Compound	Space group	System	Method	Remark	Result	measured
Ru<sub>2</sub>RhNi<sub>2</sub>Ga<sub>5</sub>	R-3m	under uniaxial strain of -1% in the [0001] direction	PBEsol	-	cell volume per atom 12.8 Å^3/atom	-
3R-TaSe2	R3m	at 8 GPa	LDA	-	DOS near E<sub>F</sub> (about ±0.2 eV) 0.738 states/eV per atom; average electron speed at the Fermi level 3.073 10⁵ m/s	-
Rb<sub>3</sub>MnCl<sub>5</sub>	I4/mcm	lattice fixed to that of Cs<sub>3</sub>MnCl<sub>5</sub>	PBEsol+DMFT	-	long-time d-shell moment in the paramagnet (maximum over sites) 4.846 μB; maximum equal-time d-shell moment 4.861 μB	-
elemental bromine	I4/mmm	-	r2SCAN+D3(BJ)	-	cell volume per atom 28.5 Å^3/atom	Br (Cmce): volume 31.89 Å³/atom (5 K, diffraction)
YPdMn	Pmma	-	WC	not the ground state; doubtful	DOS near E<sub>F</sub> (about ±0.2 eV) 0.781 states/eV per atom	-
CaPt<sub>2</sub>AlSn	P4/nmm	-	PBEsol	-	DOS near E<sub>F</sub> (about ±0.2 eV) 0.554 states/eV per atom	-
SrFe<sub>2</sub>Se<sub>6</sub>	P-31m	under 0.5 GPa pressure	vdW-DF2	doubtful: the cell's symmetry or starting geometry may have kept it from a lower structure	DOS near E<sub>F</sub> (about ±0.2 eV) 0.793 states/eV per atom; electron spin polarization in an energy window around E<sub>F</sub> -16.30 %; maximum local spin moment 1.705 μB	-
tripotassium hexafluoroaluminate	R-3	-	PBEsol+D3(BJ)	without LO-TO splitting	maximum zone-center phonon frequency (no LO-TO splitting) 588 cm⁻¹	-
ordered In<sub>0.875</sub>Al<sub>0.125</sub>Sb	Pmm2	-4.5% strain along [001], no Poisson relaxation	r2SCAN	doubtful: a control may not isolate what it is meant to, or may not be quite as described	DOS near E<sub>F</sub> (about ±0.4 eV) 0.395 states/eV per atom; total energy per atom referenced to zero strain 10.55 meV per atom; axial stress under uniaxial loading (tensile positive) -5.319 GPa	-
Sr<sub>2</sub>CoZnO<sub>2</sub>S<sub>2</sub>	P3m1	lattice fixed to that of Sr<sub>2</sub>CoZnO<sub>2</sub>Se<sub>2</sub>	LDA	-	maximum local spin moment 2.328 μB	-
dicalcium stannate	Pbam	biaxially strained by +1% in the (100) plane	PBEsol	-	total energy per atom referenced to zero strain 1.923 meV per atom; average of the two in-plane principal stresses (tension taken as positive) 2.538 GPa	-
Sr<sub>2</sub>Mg<sub>2</sub>SiGe	Pmc2<sub>1</sub>	-	PBEsol	-	E<sub>f</sub> -0.49 eV/atom	-
H<sub>8</sub>N<sub>2</sub>ClF	F-43m	under 7.5 GPa pressure	r2SCAN	-	electron effective mass 0.43 m_0	-
Sc6IrCo5	Cmmm	+4.5% uniaxial strain along [001]	HSE12s	-	DOS near E<sub>F</sub> (about ±0.4 eV) 0.414 states/eV per atom; electron spin polarization in an energy window around E<sub>F</sub> -12.72 %	-
TaSTe	F-43m	-	PBEsol	-	E<sub>f</sub> -0.70 eV/atom	-
MnFe<sub>3</sub>Co<sub>2</sub>Pt<sub>4</sub>	Pmm2	-	PET-OMat-S (machine-learned potential)	-	Hill-averaged shear modulus G<sub>H</sub> 122.9 GPa; Young's modulus (Voigt–Reuss–Hill average) 314.5 GPa; isotropic Poisson ratio (VRH) 0.279; polycrystalline longitudinal sound velocity 5.248 km/s; v<sub>t</sub> (polycrystal) 2.904 km/s; θ<sub>D</sub> from the mean sound velocity 412.1 K	-
LuNbSe<sub>4</sub>	C2/c	-	SevenNet-0 (machine-learned potential)	-	Hill-averaged shear modulus G<sub>H</sub> 14.74 GPa; Young's modulus (Voigt–Reuss–Hill average) 40.33 GPa; isotropic Poisson ratio (VRH) 0.368; polycrystalline longitudinal sound velocity 3.264 km/s; v<sub>t</sub> (polycrystal) 1.493 km/s; θ<sub>D</sub> from the mean sound velocity 172.6 K	-
trigonal barium silicide	-	-	WC	-	DOS near E<sub>F</sub> (about ±0.2 eV) 0.274 states/eV per atom; average electron speed at the Fermi level 6.043 10⁵ m/s	-
ScRhPtSn	I-4m2	biaxially strained by +1.5% in the (110) plane	r2SCAN	-	DOS near E<sub>F</sub> (about ±0.2 eV) 0.364 states/eV per atom; average electron speed at the Fermi level 3.126 10⁵ m/s; total energy per atom referenced to zero strain 7.714 meV per atom; average of the two in-plane principal stresses (tension taken as positive) 4.941 GPa	-
CaLaGaGe	Amm2	on the lattice of CaLaGaSi	r2SCAN	-	avg. NN distance r<sub>NN</sub> 2.879 Å; average Ge-site bond length (2 nearest neighbors) 2.609 Å	-
AgCuBr<sub>6</sub>	R-3	-	SevenNet-l3i5 (machine-learned potential)	doubtful: it relaxed to a cell whose proportions differ from the given one's by over 8%; without LO-TO splitting	maximum zone-center phonon frequency (no LO-TO splitting) 191 cm⁻¹	-
SrRuTeO<sub>6</sub>	P312	-	MACE-MPA-0+D3(BJ) (machine-learned potential)	-	lowest optical phonon frequency at Γ (imaginary shown as negative) 120.2 cm⁻¹	-
SrRhHgGa<sub>2</sub>	P4/mmm	-	rSCAN	-	DOS near E<sub>F</sub> (about ±0.2 eV) 0.555 states/eV per atom	-
C<sub>7</sub>H<sub>4</sub>F<sub>2</sub>Se	P2<sub>1</sub>/m	under 1 GPa pressure	LDA	-	electron effective mass 1.42 m_0	-